Within DFT (PBE), CsCr5Te2S6 (space group C2/m, monoclinic) is found to have a volumetric mass density of 4.72 g/cm^3, an energy relative to the most stable decomposition products of 4 meV atom⁻¹ and a cohesive energy (E_coh) of 3.88 eV atom⁻¹.
lutetium zirconium tantalum oxide (LuZrTaO6) (space group Cm, monoclinic) was studied in hybrid DFT (HSE06), where its net magnetization equals 0.00 μB/atom.
Cs2SiH6 (space group Fm-3m, cubic) was studied in DFT (r2SCAN), where its mean atomic volume equals 17.2 Å³/atom.
Within DFT (r2SCAN), La2ZnRhO6 (space group P21/c) is found to have a mean atomic volume of 12.5 Å³/atom. Experiment gives it a volume of 12.50 Å³/atom (diffraction).
Within DD-r2SCANH with spin-orbit coupling, elpasolite Rb2KScF6 (space group Fm-3m, cubic) is found to have a calculated band gap of 12.25 eV.
Nb3Au intermetallic (space group Pm-3n, cubic) was studied in DFT (PBE), where its bulk modulus B equals 183 GPa.
Within hybrid DFT (HSE06), NaLi3(SO4)2 (space group P2) is found to have a calculated band gap of 7.68 eV.
Within DFT (r2SCAN), Y13Co6 intermetallic (space group Im-3, cubic) is found to have a formation enthalpy of 0.00 eV atom⁻¹.
Ca3LaFe4O12 (space group Cm) was studied in DFT (r2SCAN), where its calculated band gap equals 0.00 eV.
Within r2SCAN+rVV10, BeSbF5 (space group P21/c, monoclinic) is found to have a net magnetization of 0.00 μB/atom.
Within DFT (r2SCAN), TiRuRhGe (space group F-43m) (remark: the magnetic order is undecided) is found to have a net magnetization of 0.25 μB/atom.
Within PBE0, LiBC2O6 (space group C2, monoclinic) is found to have a calculated direct gap Eg^dir of 8.90 eV, a volumetric mass density of 2.09 g/cm^3 and an energy relative to the most stable decomposition products of 9 meV atom⁻¹.
Within r2SCAN+rVV10, GeP (space group F-43m, cubic) is found to have a mean atomic volume of 22.0 Å³/atom. Experimentally, GeP (C2/m) has a volume of 20.75 Å³/atom (90 K, diffraction).
Within DFT (r2SCAN), MgNiBi intermetallic (space group Pnma, orthorhombic) is found to have a net magnetization of 0.00 μB/atom.
Within r2SCAN+rVV10, rhodium telluride (RhTe8) (space group P-1, triclinic) is found to have a formation enthalpy of -0.08 eV atom⁻¹.
Within DFT (r2SCAN), vanadium iridium phosphide (VIrP) (space group Pnma, orthorhombic) is found to have a formation enthalpy of -0.81 eV atom⁻¹.
Cs2Mn2O3(SeO3)2 (space group R3m, rhombohedral) was studied in r2SCAN+U, where its mean atomic volume equals 16.2 Å³/atom.
Within DFT (r2SCAN), FeNiBe6 intermetallic (space group Pmmm, orthorhombic) is found to have a shear modulus of 104 GPa and a Young's modulus (Y) of 255 GPa.
Within DFT (r2SCAN), AgSO4 (space group C2/c, monoclinic) is found to have a net magnetization of 0.00 μB/atom.
LiLu2NbO6 (space group R3) was studied in hybrid DFT (HSE06), where its mean atomic volume equals 12.8 Å³/atom.
Within r2SCAN+rVV10, cesium rubidium technetium chloride (CsRbTc2Cl6) (space group Fm-3m, cubic) is found to have a formation enthalpy of -1.33 eV atom⁻¹.
Within DFT (PBE), strontium calcium chromium oxide (SrCa2CrO5) (space group I4/mcm, tetragonal) is found to have a net magnetization of 0.00 μB/atom.
Within hybrid DFT (HSE06), CsGeBr2Cl (space group Pmn21) is found to have a calculated band gap of 1.80 eV.
potassium sodium copper oxide (KNa2CuO2) (space group I4mm, tetragonal) was studied in DFT (r2SCAN), where its formation enthalpy equals -1.25 eV atom⁻¹.